compound; symmetry; method; result; measured
cubic CsCl(110) on top of trigonal BaZnO2(01-12); -; r2SCAN+rVV10 with HSE06 band edges; "Ev(CsCl) - Ev(BaZnO2) -1.19 eV; Ec(CsCl) - Ec(BaZnO2) 1.42 eV"; -
diamond-cubic germanium; Fd-3m, no. 227; DFT-r2SCAN; volume per atom 23 Å³ per atom; volume = 22.63 Å³/atom (diffraction)
cubic ZnS(100)/β-NaN3(01-12); -; r2SCAN+rVV10; "W_sep 0.463 J m⁻²; minimum atom–atom distance between film and substrate 2.17 Å; interfacial dipole 1.50 eV"; -
Mo(110) on Y2SiO5(−111) (X2 oxyorthosilicate structure); -; r2SCAN+rVV10; interface spacing 1.47 Å; -
Pd(100)/1L PtSe2; -; r2SCAN+rVV10; "unrelaxed W_sep 1.83 J m⁻²; interface distance d 2.15 Å; WF of the contact 5.17 eV; vacuum-level shift ΔE_vac upon sheet adsorption -0.0766 eV"; -
NiAs-type vanadium monotelluride; P6_3/mmc, no. 194; r2SCAN+rVV10; "density 6.58 g/cm^3; formation energy ΔEcp relative to the most competing phases -61 meV per atom; crystal binding energy relative to isolated atoms 4.35 eV per atom"; -
cubic KZnF3(100) on top of orthorhombic PdS2(001); -; r2SCAN+rVV10 with HSE06 band edges; "Ev(KZnF3) - Ev(PdS2) -2.23 eV; Ec(KZnF3) - Ec(PdS2) 3.24 eV"; -
RuC3O3Br2; C2/m, no. 12; r2SCAN+rVV10; "density 3.37 g/cm^3; formation energy ΔEcp relative to the most competing phases 48 meV per atom; crystal binding energy relative to isolated atoms 5.36 eV per atom"; -